Calculated properties

At the DFT-HSE06 level, TaTiSi [I4/mmm] shows an atomic volume of 16.4 Å3/atom. According to DFT-PBEsol, Cu2Co3Ge [Cmmm] has a N(E) within ~0.2 eV of EF of 1.142 states/eV per atom, a degree of spin polarisation around EF of -66.29 %, a Voigt–Reuss–Hill shear modulus of 70.73 GPa, a Hill-averaged Young's modulus of 189.5 GPa, a largest local magnetic moment (spin contribution) of 1.066 μ_B and a Poisson's ratio from the Hill-averaged bulk and shear moduli of 0.340. According to DFT (LDA), AuAgBa2As2 [P-6m2] has a N(E) within ~0.2 eV of EF of 0.081 states/eV per atom. According to r2SCAN+SOC, Sc3GeTe2 [P-3m1] has a calculated energy band gap of 0.00 eV. At the DFT-HSE06 level, GaB2AlN3As [Pm] shows a harmonic average of the effective mass of holes over crystal directions of 0.379 m_0 and a frequency of the highest optical mode at Γ in the computed cell of 961.0 cm^-1. At the DFT-HSE06 level, AlZnB4 [Immm] shows a N(E) within ~0.2 eV of EF of 0.105 states/eV per atom. According to DFT-PBEsol, SrO (strontium oxide) [P63/mmc] (on the lattice of BaO) has a calculated direct band gap of 2.119 eV. In experiments on unstrained SrO (NaCl structure, Fm-3m), the smallest direct gap is 5.79 eV (2 K, at X). According to DFT (LDA), VMoTe4 [P-6m2] (remark: doubtful: it includes the strain energy of another functional's geometry) has an E_f of -0.28 eV/atom. According to GW (G₀W₀@HSE06), B3NP2 [Imm2] has a calculated energy band gap of 1.87 eV. At the DFT-r2SCAN level, K2CdSiSe4 [I-42m] (remark: without LO-TO splitting) shows a highest Γ-point phonon frequency of 427 cm^-1. According to HISS+SOC, VCu2AuSe4 [P-42m] has a softest optical mode frequency at q = 0 (negative if unstable) of 47.17 cm^-1. At the r2SCAN+D4 level, ordered Ba0.25Sr0.25Ca0.5AuAg [C2/m] (remark: doubtful: it includes the strain energy of another functional's geometry) shows an excess enthalpy over a mechanical mixture of P-3m1 BaCaAu2Ag2 and P-3m1 SrCaAu2Ag2 of 2.962 meV atom⁻¹. At the MACE-MPA-0 (machine-learned potential) level, Pt2Ta [Cmcm] (+0.75% uniaxial strain along [100]) shows an atomic volume of 16.4 Å3/atom. Experimentally, unstrained Pt2Ta (Cmcm) has a volume of 15.90 Å³/atom (diffraction). At the DFT-HSE06 level, Mg5Zr [P2/m] shows a calculated energy band gap of 0.00 eV. At the DFT-HSE06 level, GaInYLa [P4mm] shows a N(E) within ~0.2 eV of EF of 0.465 states/eV per atom and an average vF of 4.911 10⁵ m/s. At the DFT-r2SCAN level, MnP-type nickel germanide (+1% uniaxial strain along [001]) (remark: without LO-TO splitting) shows a highest Γ-point phonon frequency of 278 cm^-1.